Computed values

Within r²SCANh, LaBiTc$_{2}$O$_{10}$ (P1) is found to have a computed energy gap of 3.19 eV.

Cu$_{3}$TaTe$_{3}$S (R3m) was studied in DFT-HSE06, where its computed energy gap equals 1.67 eV.

Sc$_{2}$TaC$_{2}$N (P$\bar{3}$m1) was studied in DFT-r2SCAN, where its computed energy gap equals 0.00 eV.

Sr3W5N12 (I4132) was studied in DFT-HSE06, where its computed energy gap equals 1.84 eV.

Within DFT-HSE06, trirutile-type magnesium ditantalate is found to have a computed energy gap of 4.44 eV. As measured, it has a band gap of 4.28 eV (absorption edge in optical transmission).

Within DFT-r2SCAN, TiTaO$_{4}$ (Pmn2$_{1}$) is found to have a computed energy gap of 0.00 eV.

Within GW (G0W0@r²SCAN), Si$_{3}$H$_{4}$ (P2$_{1}$/m) is found to have a computed energy gap of 3.97 eV.

Cd2GeSiAs2P2 (P1) was studied in DFT-HSE06, where its computed energy gap equals 1.55 eV.